Benchmark for Cs2Mg(H2P2O7)2·2H2O (P-1)

Volume. Calculations give 12.56 Å³/atom with r2SCAN. In the lab it is 12.67 Å³/atom (173 K, diffraction).